Simulation summary

crystal	symmetry	system	functional	result	lab value
CaPbTi2O6	P4/mmm	-	r2SCAN	calculated density 6.150 g/cm3; average nearest-neighbor distance 2.098 Å; lattice parameter along the a axis 3.897 Å; c-axis length 7.805 Å; average Ca-site bond length (12 nearest neighbors) 2.718 Å	-
ScYSi2O7	C2	-	PBEsol	calculated density 3.759 g/cm3; average nearest-neighbor distance 1.731 Å; lattice parameter along the a axis 6.689 Å; cell parameter along the b axis 8.676 Å; c-axis length 4.695 Å; angle β between the conventional lattice vectors a and c 101.6 °	-
zinc gallium sulfide	R-3m	-	r²SCAN+D3(BJ)	calculated density 3.949 g/cm3; average nearest-neighbor distance 2.269 Å; lattice parameter along the a axis 3.657 Å; c-axis length 36.28 Å; closest interatomic contact involving gallium 2.184 Å	ZnGa2S4 (phase not stated): density 3.8 g/cm³ (structure assignment uncertain)
ordered Hf0.5Zr0.5O2	P2_1/c	-	PBEsol	calculated density 7.336 g/cm3; average nearest-neighbor distance 2.085 Å; lattice parameter along the a axis 5.816 Å; cell parameter along the b axis 4.838 Å; c-axis length 5.815 Å; angle β between the conventional lattice vectors a and c 112.6 °	-
Sn3C	P3m1	-	PBEsol	calculated density 6.663 g/cm3; average nearest-neighbor distance 2.349 Å; lattice parameter along the a axis 3.423 Å; c-axis length 9.040 Å; average Sn-site bond length (first coordination sphere) 2.726 Å	-
V2O5	R-3m	-	PBE	calculated density 2.405 g/cm3; average nearest-neighbor distance 1.670 Å; lattice parameter along the a axis 5.805 Å; c-axis length 12.91 Å; average V-site bond length (5 nearest neighbors) 2.092 Å	V2O5 (rhombic, Pmmn): density 3.357 g/cm³ (291 K)
In3AuSn	Cm	-	PBEsol	calculated density 8.935 g/cm3; average nearest-neighbor distance 2.914 Å; lattice parameter along the a axis 6.287 Å; cell parameter along the b axis 3.691 Å; c-axis length 10.75 Å; angle β between the conventional lattice vectors a and c 100.5 °	-
Rb2RuF6	P-3m1	-	PBE	calculated density 4.038 g/cm3; average nearest-neighbor distance 2.194 Å; lattice parameter along the a axis 6.063 Å; c-axis length 4.986 Å; average Ru-site bond length (6 nearest neighbors) 1.947 Å	-
NiAs-type IrSn	-	-	PBEsol	calculated density 13.44 g/cm3; average nearest-neighbor distance 2.691 Å; lattice parameter along the a axis 3.982 Å; average Ir-site bond length (8 nearest neighbors) 2.718 Å	a = 3.98 Å (B8_1)
ZrTaSi2	Immm	-	PBEsol	calculated density 8.287 g/cm3; average nearest-neighbor distance 2.629 Å; lattice parameter along the a axis 3.706 Å; cell parameter along the b axis 4.722 Å; c-axis length 7.520 Å; average Zr-site bond length (12 nearest neighbors) 2.887 Å	-
Pb2SnTiO6	I4/m	-	PBE	calculated density 8.502 g/cm3; average nearest-neighbor distance 2.131 Å; lattice parameter along the a axis 5.691 Å; c-axis length 8.164 Å; average Sn-site bond length (6 nearest neighbors) 2.088 Å	-
elemental selenium	Pm-3m	+1.2% biaxial strain parallel to (001)	PBEsol	calculated density 5.949 g/cm3; average nearest-neighbor distance 2.774 Å; minimum distance from Se to its nearest neighbors 2.774 Å; maximum first-shell Se–neighbour separation r_max 2.819 Å; relative change in the (001) interplanar spacing -0.430 %	unstrained Se (gray (metallic), hexagonal, P3121): density 4.81 g/cm³ (293 K)
B2 HfPd	-	-	r2SCAN	calculated density 13.15 g/cm3; average nearest-neighbor distance 2.859 Å; lattice parameter along the a axis 3.301 Å; average Hf-site bond length (8 nearest neighbors) 2.859 Å	-
NiIn3	P6_3/mmc	-	PBEsol	calculated density 7.278 g/cm3; average nearest-neighbor distance 2.580 Å; lattice parameter along the a axis 8.573 Å; c-axis length 2.891 Å; closest interatomic contact involving nickel 2.580 Å	-
ordered Sn0.4Si0.6	R3m	-	PBE	calculated density 4.089 g/cm3; average nearest-neighbor distance 2.507 Å; lattice parameter along the a axis 4.176 Å; c-axis length 51.91 Å; average Sn-site bond length (4 nearest neighbors) 2.682 Å	-
Sn3SiO8	C2/m	-	r2SCAN	calculated density 6.482 g/cm3; average nearest-neighbor distance 1.899 Å; lattice parameter along the a axis 9.118 Å; cell parameter along the b axis 6.165 Å; c-axis length 4.668 Å; angle β between the conventional lattice vectors a and c 90.08 °	-
LiCuS2	Pnnm	-	PBEsol	calculated density 3.496 g/cm3; average nearest-neighbor distance 2.303 Å; lattice parameter along the a axis 5.834 Å; cell parameter along the b axis 6.515 Å; c-axis length 3.364 Å; average Cu-site bond length (4 nearest neighbors) 2.224 Å	-
ZrNi4Pd	F-43m	-	PBEsol	calculated density 9.556 g/cm3; average nearest-neighbor distance 2.497 Å; lattice parameter along the a axis 6.698 Å; average Pd-site bond length (16 nearest neighbors) 2.807 Å	-
BaInBi	I4_1md	-	PBEsol	calculated density 6.905 g/cm3; average nearest-neighbor distance 3.222 Å; lattice parameter along the a axis 4.837 Å; c-axis length 18.96 Å; average Bi-site bond length (3 nearest neighbors) 2.985 Å	-
cubic K3ScF6	-	-	PBEsol	calculated density 2.578 g/cm3; average nearest-neighbor distance 2.281 Å; lattice parameter along the a axis 8.929 Å; average Sc-site bond length (6 nearest neighbors) 2.003 Å	-
PtAu	Pm-3m	-	PBE	calculated density 19.25 g/cm3; average nearest-neighbor distance 2.800 Å; lattice parameter along the a axis 3.234 Å; closest interatomic contact involving gold 2.800 Å	-
α-PbO2-type silicon(IV) oxide	-	-	r2SCAN	calculated density 4.342 g/cm3; average nearest-neighbor distance 1.765 Å; lattice parameter along the a axis 4.072 Å; cell parameter along the b axis 5.031 Å; c-axis length 4.486 Å; average Si-site bond length (6 nearest neighbors) 1.783 Å	density 4.3 g/cm³ (seifertite), a = 4.099, b = 5.018, c = 4.547 Å (powder, on the paper's own axes)
Ta2Nb2WB5	R-3m	-	PBEsol	calculated density 11.17 g/cm3; average nearest-neighbor distance 2.264 Å; lattice parameter along the a axis 3.205 Å; c-axis length 39.37 Å; average B-site bond length (6 nearest neighbors) 2.269 Å	-
rocksalt magnesium monosulfide	Fm-3m	-	rev-vdW-DF2	calculated density 2.667 g/cm3; average nearest-neighbor distance 2.599 Å; lattice parameter along the a axis 5.197 Å; average Mg-site bond length (2 nearest neighbors) 2.599 Å	density 2.68 g/cm³ (cubic, theoretical density), a = 5.2 Å (cubic, 298 K)
CuAu-I-type PtMn	-	at 10 GPa, relaxed from the Cmmm structure	PBEsol	calculated density 15.17 g/cm3; average nearest-neighbor distance 2.641 Å; closest interatomic contact involving platinum 2.641 Å	-
Ba2BiTaO6	P4/mmm	-	PBEsol	calculated density 8.079 g/cm3; average nearest-neighbor distance 2.246 Å; lattice parameter along the a axis 4.268 Å; c-axis length 8.581 Å; average Bi-site bond length (6 nearest neighbors) 2.212 Å	-
Ti	Im-3m	-	PBEsol	calculated density 4.833 g/cm3; average nearest-neighbor distance 2.775 Å; lattice parameter along the a axis 3.204 Å; average Ti-site bond length (8 nearest neighbors) 2.775 Å	density 4.35 g/cm³ (β (bcc)), a = 3.32 Å (bcc)
ScY2AlO6	R3	-	PBEsol	calculated density 4.796 g/cm3; average nearest-neighbor distance 2.013 Å; lattice parameter along the a axis 5.379 Å; c-axis length 14.33 Å; average Y-site bond length (6 nearest neighbors) 2.271 Å	-
PtO	P42/mmc	-	r2SCAN	calculated density 13.52 g/cm3; lattice parameter along the a axis 3.130 Å; average Pt-site bond length (4 nearest neighbors) 2.049 Å	density 14.1 g/cm³, a = 3.04, c = 5.33 Å (B17 type)
Sr2SnNbO6	P4/mmm	-	PBE	calculated density 5.744 g/cm3; average nearest-neighbor distance 2.207 Å; lattice parameter along the a axis 5.837 Å; c-axis length 4.097 Å; average Sn-site bond length (6 nearest neighbors) 2.087 Å	-
Hf2TiWN4	P2/m	-	PBE	calculated density 12.41 g/cm3; average nearest-neighbor distance 2.192 Å; lattice parameter along the a axis 5.344 Å; cell parameter along the b axis 3.136 Å; c-axis length 5.469 Å; angle β between the conventional lattice vectors a and c 109.7 °	-
YZr2Ni3Al3	Cm	-	PBE	calculated density 5.817 g/cm3; average nearest-neighbor distance 2.585 Å; lattice parameter along the a axis 13.94 Å; cell parameter along the b axis 7.144 Å; c-axis length 6.994 Å; angle β between the conventional lattice vectors a and c 120.0 °	-